Ag2ZnAsSeS3 [Cm], Cm order with 67% unlike pairs by DFT-r2SCAN => volume 22.9 Å³ per atom
orthorhombic Hf3Ti2In3 [Immm] by DFT (LDA) => density of states within about 0.2 eV of the Fermi level 0.847 states/eV per atom
tetragonal Hf4NbC5 [I4/m] by SevenNet-l3i5 (machine-learned potential) => formation energy -0.94 eV per atom
trigonal CoNi4Al5 [P3m1], P = 4 GPa by DFT-PBEsol => net magnetic moment 0.11 μB per atom
orthorhombic Hf3ZrAs4O2 [Amm2] by DFT-HSE06 (remark: doubtful: it includes the strain energy of another functional's geometry) => formation energy -1.58 eV per atom
monoclinic C7H6N2 [P21], P = 1 GPa by DFT-r2SCAN (remark: doubtful) => hole mass (harmonic mean over directions) 5.324 m_e
GeSe [I4/mmm] by TASK => median energy of the optical transitions 1.867 eV
MoRu5 [Cmmm], +1% biaxial strain in the (001) plane by DFT-r2SCAN => volume 14.1 Å³ per atom
ZrTiSe4 [C2] by HSE06+D3(BJ) => calculated band gap 0.53 eV
hexagonal Hf3PdCoNiAl3 [P-6] by DFT (LDA) => density of states within about 0.2 eV of the Fermi level 0.427 states/eV per atom
orthorhombic PdSn4 [Ccce], under biaxial strain of +1% in the (001) plane by DFT-PBEsol => mean in-plane stress, positive in tension 1.053 GPa
triclinic C18H10Cl2O2S2 [P-1], P = 2 GPa by evGW0@PBEsol => calculated smallest direct gap 2.801 eV [experimental value: C18H10Cl2O2S2 (P-1) at ambient pressure: optical gap = 2.08 eV (295 K, optical spectroscopy)]
rhombohedral Rb2Au6SnPb [R3m] by PET-OMat-S (machine-learned potential) (remark: without LO-TO splitting) => highest zone-center phonon frequency 160 cm⁻¹
orthorhombic Ga2STe2 [Imm2], +1.5% biaxial strain parallel to (100), zero out-of-plane strain by DFT-HSE06 => calculated band gap 2.36 eV
KNa4I5 [Immm] by DFT-PBEsol => transverse speed of sound in a polycrystal 1.502 km/s, elastic Debye temperature 152.4 K
tetragonal Ni9AlSn2 [P4/mmm] by DFT-r2SCAN => formation energy -0.23 eV per atom